DFT results

| Formula | Symmetry | Case | Functional | Remark | Result | measured |
|---|---|---|---|---|---|---|
| Ta8MoGa2Sn | #66 | - | GGA-PBEsol | - | crystal density 14.58 g/cm^3; energy relative to competing phases 105 meV per atom; Fermi-level density of states 1.31 per eV per atom | - |
| CaAl2Si2-type BaMg2As2 | - | carriers: holes | PBEsol, with HSE06's band energies | - | acoustic-phonon contribution to the hole resistivity, to the nearest 5% 5 %; m*_DOS,h (HSE06 bands) 0.60 m_0 | - |
| SbTe5 | #10 | (111) surface | r2SCAN+rVV10 | - | surface energy σ 0.3 J/m2 | - |
| Au2SbAsTe2 | #9 | temperature: 600, bands: hse06, carriers: holes, doping: 19 | strained cells' stresses (r2SCAN+rVV10) | - | longitudinal elastic constant cl (input to AMSET) 71 GPa | - |
| half-Heusler TaIrSn | - | temperature: 300 | Boltzmann equation in r2SCAN+rVV10 | - | mean phonon thermal conductivity κph at 300 K calculated using r2SCAN with van der Waals corrections 22.9 W/m·K; worst-direction phonon thermal conductivity kph at 300 K (Boltzmann transport, r2SCAN) 22.89 W/m·K; highest-to-lowest directional ratio of lattice thermal conductivity κl at 300 K obtained by solving the BTE with r2SCAN force constants 1.00; mean ratio of phonon line width to phonon frequency at 300 K (DFT-BTE, r2SCAN) 0.30 %; Wigner coherence term as a fraction of the total lattice thermal conductivity at 300 K (r2SCAN, Boltzmann transport) 0.00 % | - |
| V5Mn7Fe4 | #215 | - | r²SCAN | - | bulk modulus B 76 GPa | - |
| CuAmO2 | P63/mmc | (0001) surface | r2SCAN+U | - | surface energy σ 0.9 J/m2 | - |
| LiPtTe | #216 | spin-orbit: if heavy | the Boltzmann equation for a metal (r2SCAN, scaled by Ziman's formula, with PBEsol's spin-orbit correction) | - | phonon-limited resistivity at 77 K from the Ziman formula (r2SCAN, including any spin-orbit correction) 4.52 micro-ohm cm | - |
| half-Heusler YNiSb | - | temperature: 300 | r²SCAN | - | κL along the highest-κ direction at 300 K (r2SCAN, BTE) 9.09 W/m·K; average LTC at 300 K excluding isotope scattering, from r2SCAN Boltzmann transport calculations 9.32 W/m·K; four-phonon scattering fraction for heat-carrying modes at 300 K from the Boltzmann transport equation with r2SCAN 11.6 %; phonon mean-free-path at a normalised accumulated thermal conductivity of 0.5 at 300 K (Peierls–Boltzmann equation, r²SCAN) 23.3 nm; r2SCAN phonon thermal conductivity in the a direction at 300 K from Boltzmann transport theory 9.09 W/m·K; κph(300 K) parallel to b from the Peierls–Boltzmann equation at the r²SCAN level 9.09 W/m·K | thermal conductivity = 2.3 W/(m K) (300 K, lattice part) |
| LiAlSi7As2 | #164 | - | Boltzmann equation in the hybrid HSE06 | - | ratio of coherences' conductivity κC to total lattice thermal conductivity at 300 K (Boltzmann equation, HSE06) 1.83 %; average frequency-normalised phonon broadening at 300 K at the HSE06 level 0.7 % | - |
| Hf3Ir4Al | P4/mmm | - | GGA-PBEsol | - | magnetic moment 0.0 μ_B/atom | - |
| Ba4PtBi2 | #122 | - | r2SCAN+rVV10 | - | crystal density 7.07 g/cm^3; energy relative to competing phases 58 meV per atom; atomization energy per atom 3.91 eV/atom | - |
| Li2BeSiO4 | #82 | (101) surface | r²SCAN | may be polar | surface energy σ 1.5 J/m2 | - |
| LiPN2 | #122 | - | HSE | - | magnetic moment 0.0 μ_B/atom | - |
| PbTa2O6 | #166 | - | r2SCANh | - | volume per atom 13 Å³ per atom | - |
| LiCuAl4 | #123 | (115) surface | r²SCAN | - | work function Φ 4.1 eV | - |